Computed values

Si₂(OH)₃F₅ (space group No. 1)
functional: r2SCAN+rVV10
magnetic moment: 0.0 μ_B/atom

LiScS₂ (space group No. 65)
functional: DFT (r2SCAN)
magnetic moment: 0.0 μ_B/atom

CsGaO₂ (space group No. 46)
functional: DFT (r2SCAN)
volume: 18 Å3/atom

RaZrO₃ (space group No. 221)
functional: DFT (r2SCAN)
electronic part of the relative permittivity at the r²SCAN level: 4.56

Ta3PTe3 (space group P63/m)
functional: DFT (r2SCAN)
magnetic moment: 0.0 μ_B/atom

LaLuMn₂O₆ (space group No. 146)
functional: DFT (r2SCAN)
largest local moment: 3.49 μ_B
μ0M: 0.80 T
modulus of the electron spin polarization P(EF): 100 %
lowest energy among non-FM spin configurations, referenced to FM: 26.4 meV per magnetic atom

Li2Rh3CuBi3 (space group P63/mcm)
functional: r2SCAN+rVV10
ΔEf: -0.2 eV per atom

Cs₃AuCdH₄ (space group No. 140)
functional: r2SCAN+rVV10
ΔEf: -0.2 eV per atom

HgCl2 (space group Pnma)
functional: r2SCAN+D4
ρ: 5.53 g/cm³
energy relative to the most stable decomposition products: -97 meV atom⁻¹
measured: density = 5.44 g/cm³

scandium oxyhydroxide (ScO(OH)) (space group No. 36)
functional: DFT (r2SCAN)
remark: without LO-TO splitting
highest Γ-point phonon frequency: 3353 cm-1

Lu3Ni2Ge3 (space group Cmcm)
functional: r2SCAN, from the Fermi surface
mean free-carrier plasma frequency ωpl: 2.76 eV

NaOCN (space group R3m)
functional: DFT (r2SCAN)
ρ: 1.94 g/cm³
cohesive energy (E_coh): 5.12 eV per atom
measured: density = 1.937 g/cm³ (F5_1 type)

PtGeTe (space group No. 29)
functional: DFT (r2SCAN)
magnetic moment: 0.0 μ_B/atom

Sr₃P₄ (space group No. 43)
functional: DFT (r2SCAN)
volume: 26 Å3/atom
measured: volume = 25.90 Å³/atom (diffraction)

Rb₂CaSiO₄ (space group No. 31)
functional: DFT (PBEsol)
magnetic moment: 0.0 μ_B/atom

Li3InBr6 (space group C2/m)
functional: r2SCAN+rVV10
ρ: 4.16 g/cm³
energy relative to the most stable decomposition products: 3 meV atom⁻¹
cohesive energy (E_coh): 3.08 eV per atom

tribasic sodium phosphate (Na₃PO₄) (space group No. 31)
functional: r2SCAN+rVV10
computed smallest direct gap: 4.59 eV

CuAg₃Al₈ (space group No. 123)
functional: r2SCAN+rVV10
maximum directional plasma frequency ωp,max: 8.40 eV
largest minus smallest principal plasma frequency: 3.41 eV

LiRaF₃ (space group No. 194)
functional: r2SCAN+rVV10
highest Γ-point phonon frequency without LO–TO splitting: 514 cm-1
wavenumber of the most intense infrared absorption band: 393 cm-1
ratio of strongest-line to total infrared intensity (I_max/I_tot): 36 %
integrated intensity of the strongest infrared band: 495 km/mol per formula unit
total integrated infrared absorption intensity per unit volume: 20.64 km/mol per Å³

Ba₄OI₃Cl₃ (space group No. 186)
functional: r2SCAN+rVV10
ρ: 4.69 g/cm³
energy relative to the most stable decomposition products: 32 meV atom⁻¹
cohesive energy (E_coh): 4.48 eV per atom

Pt₂CuZn (space group No. 225)
functional: DFT (PBEsol)
electrical resistivity at 300 K: 2 μΩ cm

Ca₄ZrTi₃O₁₂ (space group No. 146)
functional: DFT (r2SCAN)
magnetic moment: 0.0 μ_B/atom

SrSnS2 (space group Pm)
functional: hybrid DFT (HSE06)
computed smallest direct gap: 0.97 eV

zirconium trichloride (ZrCl₃) (space group No. 193)
functional: r2SCAN+D4
ρ: 3.02 g/cm³
energy relative to the most stable decomposition products: 8 meV atom⁻¹
measured: ZrCl3 (hexagonal): density = 3 g/cm³